Benchmark for C2H8Co3O10S2 (P21/c)

Volume. Calculations give 9.15 Å³/atom with r2SCAN+rVV10. In the lab it is 9.55 Å³/atom (298 K, diffraction).